Task: estimate the rev-vdW-DF2 result for B5InN3P3 in P3m1, #156.
Answer: calculated band gap 0.00 eV

Task: estimate the PBE0@PBE result for lithium hexafluoroarsenate(V) (LiAsF6) in R-3, #148.
Answer: calculated band gap 8.98 eV

Task: estimate the B3LYP result for Cd3HgSTe3 in Pmm2, #25 (same cell size and shape as Zn3HgSTe3).
Answer: calculated band gap 1.51 eV

Q: What does DFT-PBEsol give for VAl5 in R-3c (+2% biaxial strain in the (0001) plane)?
A: The calculated band gap is 0.00 eV.

Task: estimate the HSE06@PBE result for FH2La in P4/mmm, #123.
Answer: calculated band gap 3.19 eV

Task: estimate the HSE06@PBE result for yttrium(III) oxide (Y2O3) in P-3m1, #164 (same cell size and shape as La2O3).
Answer: calculated band gap 5.14 eV
In the lab, unstrained Y2O3 (bixbyite, Ia-3) shows a band gap of 5.5 eV.

Task: estimate the HSE06@PBE result for pyrargyrite Ag3SbS3 in R3c (-1.6% biaxial strain in the (0001) plane).
Answer: calculated band gap 1.14 eV
Experiment gives unstrained Ag3SbS3 (R3c) a band gap of 1.77 eV (single crystal, thermal gap from intrinsic conductivity, conductivity vs temperature).

Task: estimate the HSE06@PBE result for Zn4SbB3O10 in Cm (+3% uniaxial strain along [100]).
Answer: calculated band gap 3.42 eV